With r2SCAN, we obtain for K$_{2}$ThCu$_{2}$S$_{4}$ (space group C2/m) (at 4.5 gigapascals) a frequency of the lowest Γ-point optical mode (negative values denote imaginary frequencies) of 82.75 cm-1.

Calculations on Sr$_{2}$PtCuAs$_{2}$ (space group P-6m2) with r2SCAN (remark: doubtful) yield a resistivity ρ at 300 K of 41.1 micro-ohm cm.

With r2SCAN, we obtain for SrLi$_{4}$P$_{2}$ (space group R-3m) (remark: without LO-TO splitting) a highest optical phonon frequency at Γ of 453 cm-1.

With EAM (force field), we obtain for TaCu2 (space group I4/mmm) a Debye temperature from elastic wave velocities of 258.5 K.

With PBEsol, we obtain for NbNi$_{4}$ (space group I4/m) an elastic tensor component C$_{33}$ of 302.0 GPa, an elastic tensor component C$_{44}$ of 118.8 GPa, an isotropic Poisson ratio (VRH) of 0.342, a longitudinal wave speed c$_{L}$ in a polycrystal of 6.027 km/s, a transverse elastic wave velocity in the polycrystal of 2.954 km/s and a Debye temperature from elastic wave velocities of 435.9 K.

Calculations on AgHg2GaSe2S2 (space group Cm) with HISS yield an electron effective mass of 0.15 mₑ.

Calculations on phase III KNO$_{3}$ with r2SCAN yield a volume per atom of 14.9 Å³ per atom. In experiments on it, the volume is 15.04 Å³/atom (123 K, diffraction).

With PBEsol, we obtain for Hf2N2S (space group I4/mmm) (remark: without LO-TO splitting) a highest optical phonon frequency at Γ of 658 cm-1.

Calculations on Ga$_{5}$N$_{4}$Sb (space group R3m) with HSE06 yield a calculated band gap E$_{g}$ of 0.00 eV.

Calculations on K$_{2}$MnCl$_{4}$Br$_{2}$ (space group I4/mmm) (ε$_{biax}$ = +2.4% in the (001) plane, all other strains zero) with EV93 yield a magnetic moment per atom of 0.33 μB/atom.

Calculations on InGa5N4As2 (space group P1) with HSE06 yield a density of states within about 0.4 eV of the Fermi energy of 0.030 states/eV per atom.

With SevenNet-l3i5 (machine-learned potential), we obtain for Na2YSbO4 (space group P2/m) a bulk modulus B of 73 GPa.

With HSE06, we obtain for FeSi (space group Pm-3m) a volume per atom of 10.0 Å³ per atom.

Calculations on SrPbF6 (space group P312) (on the lattice of SrSnF6) with PBEsol yield a frequency of the lowest Γ-point optical mode (negative values denote imaginary frequencies) of 50.22 cm-1, an average high-frequency dielectric constant of 2.295, an isotropically averaged refractive index n(λ → ∞) of 1.515 and a linear birefringence (e-ray index minus o-ray index) of 0.024.

Calculations on Be2SSe (space group I-42d) (-0.8% uniaxial strain along [100]) with PBEsol (remark: without LO-TO splitting) yield a highest optical phonon frequency at Γ of 639 cm-1.

With r2SCAN, we obtain for Ti$_{3}$InZn$_{2}$ (space group P4/mmm) a volume per atom of 16.4 Å³ per atom.

With HSE06, we obtain for Ga$_{2}$S$_{3}$ (space group Cm) a volume per atom of 24.6 Å³ per atom. When Ga2S3 (Cc) is measured, the volume is 21.34 Å³/atom (294 K, diffraction).

Calculations on Ni2AuAl (space group P4/mmm) with WC (remark: doubtful: the average over energy may be far from the value at the Fermi level itself, and can even change the other way) yield a density of states within about 0.2 eV of the Fermi energy of 0.379 states/eV per atom and an average band velocity magnitude at E$_{F}$ of 2.582 10⁵ m/s.

Calculations on TaTe2 (space group P63/mmc) (on the lattice of VTe2) with HSEsol yield a calculated band gap E$_{g}$ of 0.00 eV. In experiments on unstrained TaTe2 (C2/m), the band gap is 0 eV (metallic, no gap).

With PET-OMat-S (machine-learned potential), we obtain for CuPt-ordered In2SbAs (space group R3m) (remark: metallic, and in good metals electrons carry most of the heat; the lattice part leaves out scattering by electrons, so may be too high) a frequency of the lowest Γ-point optical mode (negative values denote imaginary frequencies) of 33.38 cm-1, a lattice thermal conductivity (κ$_{xx}$ + κ$_{yy}$ + κ$_{zz}$)/3 at 300 K of 8.857 W m-1 K-1, a κ$_{L}$ perpendicular to c at 300 K of 8.960 W m-1 K-1, a lattice contribution to the c-axis thermal conductivity at 300 K of 8.650 W m-1 K-1 and a mean κ$_{lat}$ of the monoisotopic crystal at T = 300 K of 8.884 W m-1 K-1.

With r2SCAN, we obtain for SrCaAuSb (space group F-43m) (+1.5% axial strain in the [100] direction) (remark: without LO-TO splitting) a highest optical phonon frequency at Γ of 151 cm-1.

Calculations on SrCaRu$_{2}$Ge$_{2}$ (space group P4mm) with PET-OMAD-S (machine-learned potential) yield a volume per atom of 21.3 Å³ per atom.

With PET-MAD-S 1.6 (machine-learned potential), we obtain for Ca2Pt2Ga (space group Immm) a formation energy of -1.04 eV/atom.

With BLYP, we obtain for HfTa$_{2}$NbC$_{4}$ (space group P4/mmm) (remark: doubtful: it includes the strain energy of another functional's geometry) a formation energy of -0.76 eV/atom.